Computed values

We ran optB86b-vdW on MnFeAl2 (P4/mmm) and found that its electronic density of states near the Fermi level (within about 0.2 eV) is 0.791 states/eV per atom, its mean carrier speed at the Fermi energy is 2.692 10⁵ m/s, its degree of spin polarisation around E_F is -57.21 % and its max. atomic spin moment m_s is 2.149 μB.
We ran DFT-PBEsol on ScHfMo2Ga2 (Amm2, No. 38) (uniaxial ε_[010] = +3%, ε_⊥ = 0) (remark: doubtful) and found that its strain energy E_s is 10.05 meV atom⁻¹.
We ran DFT-PBEsol on ferroelectric NaNO2 (uniaxial strain ε = +0.8% along [010]) (remark: without LO-TO splitting) and found that its highest phonon wavenumber at q = 0 (without LO–TO splitting) is 1336 cm⁻¹. In the lab, unstrained NaNO2 (Imm2) shows a highest zone-centre phonon of 1327 cm⁻¹ (powder, Raman).
We ran PET-MAD-S 1.6 (machine-learned potential) on BaPb3 (R-3m, No. 166) (uniaxial strain ε = -2% along [0001]) and found that its atomic volume is 34.0 A^3/atom.